Crystal, Space group, System, observed, Method, Remark, Result
beryllium nickel palladium oxide (Be2NiPdO6), No. 146, -, -, DFT-HSE06, -, mass per unit volume 4.971 g cm⁻³; mean nearest-neighbour distance 1.655 Å; unit-cell parameter a 4.747 Å; c-axis length 14.33 Å; average nearest-neighbor distance at the 6-coordinate Be site 2.156 Å
BaSc2B2O7, No. 63, -, -, DFT-r2SCAN, -, calculated min. direct gap 5.455 eV
Zr-Pt-Co compound ZrPt5Co2, No. 139, -, -, SevenNet-l3i5 (machine-learned potential), -, bulk modulus 233 GPa
cubic perovskite calcium stannate, -, -, volume = 10.97 Å³/atom (diffraction), WC, -, cell volume per atom 13.0 A^3/atom
La6Bi3PSe2, No. 12, -, -, MACE-MPA-0 (machine-learned potential), -, Hill shear modulus 30.57 GPa; VRH Young's modulus 77.02 GPa; VRH Poisson's ratio 0.260; longitudinal sound velocity vl (polycrystalline) 3.645 km/s; transverse wave speed cT in a polycrystalline solid 2.076 km/s; Debye characteristic temperature from elastic data 216.0 K
aluminum indium antimonide (AlIn2Sb3), No. 44, -, -, CHGNet 0.3.0 (machine-learned potential), doubtful: it relaxed to a cell whose proportions differ from the given one's by over 8%, cell volume per atom 28.5 A^3/atom
Li3PO4, Pnma, +1% biaxial strain in the (010) plane, -, DFT-PBEsol, -, strain energy 0.669 meV per atom; average in-plane stress (σxx + σyy)/2 (tensile > 0) 1.125 GPa
TiSe, Pnma, +0.8% uniaxial strain along [001], unstrained TiSe (Pnma): volume = 17.56 Å³/atom (diffraction), DFT-r2SCAN, -, cell volume per atom 17.6 A^3/atom
zirconium niobium aluminum carbide (Zr3NbAl2C2), No. 156, -, -, BEEF-vdW, -, calculated electronic band gap 0.00 eV
zircon-type lutetium orthovanadate, -, -, "volume = 12.80 Å³/atom (298 K, diffraction)", PET-MAD-S 1.6+D3(BJ) (machine-learned potential), -, cell volume per atom 12.6 A^3/atom
rubidium copper gold oxide (Rb4CuAu3O8), No. 8, at 1 GPa, -, WC, -, calculated min. direct gap 0.633 eV
palladium selenide (Pd3Se2), No. 155, -, -, rev-vdW-DF2, -, cell volume per atom 19.2 A^3/atom
NiSn2Bi, P21/m, -, -, DFT-r2SCAN, -, DOS within ~0.2 eV of EF 0.525 states/eV per atom
Sc2Al2B3N7, No. 44, -, -, DFT-HSE06, -, calculated min. direct gap 2.577 eV
Nb-W compound NbW7, No. 123, uniaxial strain ε = +1.2% along [110], -, DFT-HSE06, -, calculated electronic band gap 0.00 eV
LiTiZr2O6, I4/m, -, -, SevenNet-0 (machine-learned potential), -, E_f -2.71 eV per atom